First-principles data

r²SCAN predicts that GeSn3O8 [Pmmm] has a density of 6.747 g/cm³, a mean distance to the nearest neighbour of 1.989 Å, a lattice constant a of 3.126 Å, a lattice constant b of 6.587 Å, a lattice constant c of 6.654 Å and a mean distance from the Ge site to its 6 nearest neighbours of 1.961 Å.
OFR2 predicts that PdCoO2 delafossite has a density of states within about 0.2 eV of the Fermi level of 0.146 states/eV per atom.
PET-OMAD-S (machine-learned potential) gives monoclinic Nb6C5 [C2/m] a volume of 12.0 Å³ per atom. Experimentally, it has a volume of 12.00 Å³/atom (diffraction).
HISS gives TiPt6Pd [#123] (at 15 GPa) a computed band gap of 0.00 eV.